RuIrGeSi (P21) was studied in r2SCAN, where its V/N equals 14.3 Å3/atom.
KLiTa2O6 (#146) (-0.75% biaxial strain parallel to (0001)) was studied in r2SCAN, where its V/N equals 12.2 Å3/atom.
CaZrO3 (#8) (-0.8% biaxial strain parallel to (010)) was studied in rigid-ion Morse (force field) (remark: doubtful: it relaxed to a cell whose proportions differ from the given one's by over 8%), where its V/N equals 13.2 Å3/atom. In experiments on unstrained CaZrO3 (Pm-3m), the volume is 12.99 Å³/atom (diffraction).
14H-SiC (P3m1) (+1.5% biaxial strain in the (10-10) plane) was studied in EDIP (force field), where its V/N equals 10.6 Å3/atom. In the lab, unstrained SiC (P3m1) shows a volume of 10.35 Å³/atom (diffraction).
InLiO (#123) was studied in PBEsol, where its V/N equals 13.2 Å3/atom.
Within SCAN, GaAlO3 (#160) is found to have a V/N of 9.5 Å3/atom.
Within PBEsol, InGaAl2N4 (#8) is found to have a V/N of 11.9 Å3/atom.
Within PBE, Fe3SnSi (#160) (+1% biaxial strain parallel to (0001)) is found to have a V/N of 14.6 Å3/atom.
Bi4SSeTe4 (#12) (under 4 GPa pressure) was studied in PET-OMAD-S+D3(BJ) (machine-learned potential), where its V/N equals 27.3 Å3/atom.
Within PBE, LaYTa2O8 (#3) (+1.6% biaxial strain parallel to (001)) is found to have a V/N of 13.6 Å3/atom.
MgAl2CSi (#156) (under 3 GPa pressure) was studied in PBE, where its V/N equals 14.9 Å3/atom.
Rb2K4Mn2O5 (#136) was studied in PBE+U, where its V/N equals 22.6 Å3/atom.
Within LDA, Zn2SeS (#115) is found to have a V/N of 19.9 Å3/atom.
HfNbO4 (#88) was studied in r2SCAN, where its V/N equals 11.0 Å3/atom.
Within LDA, LuNbO2Se2 (#115) (under 8 GPa pressure) is found to have a V/N of 16.6 Å3/atom.
Within optB88-vdW, SnTaTe4 (#187) is found to have a V/N of 31.3 Å3/atom.
MoCr2Si6 (C222) (+0.5% biaxial strain in the (010) plane) was studied in PBEsol, where its V/N equals 12.4 Å3/atom.
Within PET-OMat-S (machine-learned potential), HfCoRuSi2 (#67) is found to have a V/N of 14.5 Å3/atom.
Within PET-MAD-S 1.6 (machine-learned potential), In2TeS (#69) (-1.6% biaxial strain parallel to (001)) is found to have a V/N of 29.4 Å3/atom.
Within PET-MAD-S 1.6 (machine-learned potential), In5GaN5Sb (#156) is found to have a V/N of 17.5 Å3/atom.
fluorite-type PtGa2 (Fm-3m) was studied in MS2, where its V/N equals 17.1 Å3/atom. Experimentally, it has a volume of 17.21 Å³/atom (diffraction).
LiNbO3-type MgSnO3 (under 5 GPa pressure) was studied in PET-OMat-S (machine-learned potential), where its V/N equals 11.2 Å3/atom.
Within PBEsol, TaMo5N6 (#12) (+2.4% strain applied along the [010] axis) is found to have a V/N of 10.1 Å3/atom.
Within PBE, rock-salt HfC (Fm-3m) is found to have a V/N of 12.5 Å3/atom.
RbAgO (I4/mmm) (-0.5% biaxial strain in the (001) plane) was studied in PBEsol, where its V/N equals 23.7 Å3/atom. Experimentally, unstrained RbAgO (I4/mmm) has a volume of 23.74 Å³/atom (diffraction).
NbWAs2P2 (Cm) (+3% uniaxial strain along [001]) was studied in r2SCAN, where its V/N equals 16.8 Å3/atom.
zinc-blende SnGe (under 4 GPa pressure) was studied in GFN1-xTB (tight binding), where its V/N equals 26.8 Å3/atom.
CuAlTe2 (#166) was studied in PBE, where its V/N equals 22.8 Å3/atom.
Within CHGNet 0.3.0 (machine-learned potential), V6AlSb (#187) (under 7.5 GPa pressure) is found to have a V/N of 14.2 Å3/atom.
Within LDA, CdAl (#221) is found to have a V/N of 19.4 Å3/atom.
Within r2SCAN, ZrNiAl (#189) is found to have a V/N of 15.8 Å3/atom.
Within rigid-ion Morse (force field), SnGeSi2O8 (#6) (-1% biaxial strain parallel to (010)) is found to have a V/N of 9.4 Å3/atom.